Compound & Space group & Case & Method & Remark & Result & lab value \\
\hline
Ag & R-3m, no. 166 & - & SCC-DFTB (tight binding) & - & volume 19.3 A^3/atom & Ag (Fm-3m): volume 17.06 Å³/atom (diffraction) \\
Hf3Ti3NiAl2 & Amm2, no. 38 & - & DFT (LDA) & - & heat of formation -0.30 eV/atom & - \\
WGeSi & P4/mmm, no. 123 & - & DFT-PBEsol & - & bulk modulus K 212 GPa & - \\
Li2ZrRh4Bi & R-3m, no. 166 & silver on the rhodium site (14-fold site), Ag doping level: 6.25% & DFT-PBE & - & unit-cell parameter a 4.465 angstrom; unit cell dimension c 22.05 angstrom; ⟨d_NN⟩ (dopant site, 14-fold coordination) 2.960 angstrom; ΔV_atom/V_atom 1.353 % & - \\
ScCuTe2 & P3m1 & (11-20) surface, 6.3 Å film & MACE-MPA-0 (machine-learned potential) & - & surface energy 0.42 J/m2 & - \\
Bi2OS2 & P4/nmm, no. 129 & two-dimensional crystal, N = 2 layers & PBE+D3 & - & cleavage energy 0.68 J/m2 & - \\
Cs2Pb2Cl3Br3 & Pmmm, no. 47 & - & DFT (LDA) & - & volume 36.1 A^3/atom & - \\
rock-salt NbC & Fm-3m, no. 225 & - & PET-OMat-S (machine-learned potential) & - & bulk modulus K 284 GPa & bulk modulus 296 GPa \\
YIrCoSi2 & I-4m2, no. 119 & neutral yttrium antisite on the cobalt site, 25 atoms per supercell & DFT-PBE & - & average outward breathing displacement of the defect's nearest neighbours 0.276 angstrom; largest displacement of a host atom 0.276 angstrom & - \\
Ga3PAs2 & Imm2 & (010) surface, 17.8 Å film & HSE06@PBE & - & calculated energy band gap 1.54 eV & - \\
L12 PtNi3 & - & (111) facet, 8.3 Å thick layer & DFT (LDA) & - & density of states within about 0.2 eV of the Fermi energy 1.723 states/eV per atom; degree of spin polarisation around E_F -67.32 %; highest spin magnetic moment among all atomic sites 0.728 μB & - \\
SrSi2 & P4332, no. 212 & (001) facet, 4.9 Å thick layer & DFT-r2SCAN & - & surface energy 0.90 J/m2 & - \\
Sc2GaAlO6 & R3, no. 146 & neutral vacancy on the oxygen sublattice (site 2 of 2), 40-atom cell, chemical potentials of the pure elements & SevenNet-0 (machine-learned potential) & - & defect formation energy 5.72 eV & - \\
BaMgBO3F & P-6, no. 174 & - & DFT-PBE & - & volume 13.9 A^3/atom & - \\
InGaSe2 & R3m, no. 160 & two-dimensional crystal, 1-layer-thick film & PBE+D3(BJ) & - & heat of formation -0.42 eV/atom & - \\
BaHfTe3 & Pnma, no. 62 & - & PET-OMat-S (machine-learned potential) & - & lowest zone-center optical phonon frequency (negative if imaginary) 15.93 cm⁻¹ & - \\
zinc-blende ZnS & F-43m, no. 216 & (110) facet, 3.8 Å thick layer & RPBE & - & ionization potential 6.07 eV & ionisation energy 7.5 eV ((110) face, photoemission) \\
In2GaAl2P5 & R3m, no. 160 & (11-20) facet, 4.0 Å thick layer & r²SCAN0+D4 & - & conduction band minimum below the vacuum level 3.07 eV & - \\
YAlO3 & R-3c, no. 167 & - & DFT-PBE & - & heat of formation -3.28 eV/atom & YAlO3 (perovskite, Pnma): formation enthalpy -1813.4 kJ/mol, or -3.7589 eV/atom (298 K) \\
In4AlGaP4As2 & P2 & neutral Ga-on-In antisite (site 1 of 2), 24-atom cell & DFT-PBEsol & - & calculated max. energy gap near E_F 0.557 eV; calculated energy separation between the highest filled and lowest empty states 0.557 eV & - \\
LuScNi2Sb2 & R3m & neutral Lu vacancy, 24-atom cell, from the pure elements & DFT-PBE & doubtful: it includes the strain energy of another functional's geometry & defect formation energy 3.46 eV & - \\
Mo2SSe2Te & P3m1, no. 156 & antimony on the tellurium site (site 2 of 2), 1/6 substitution & PBE+D3(BJ) & doubtful & net spin magnetic moment per cell 0.369 μB; highest spin magnetic moment among all atomic sites 0.052 μB & - \\
BeZnSe2 & I-42d, no. 122 & (110) facet, 9.7 Å thick layer & DFT-PBE & - & conduction band minimum below the vacuum level 3.37 eV & - \\
Nb4W2TaMo3 & Amm2, no. 38 & - & DFT-PBE & - & volume 16.9 A^3/atom & - \\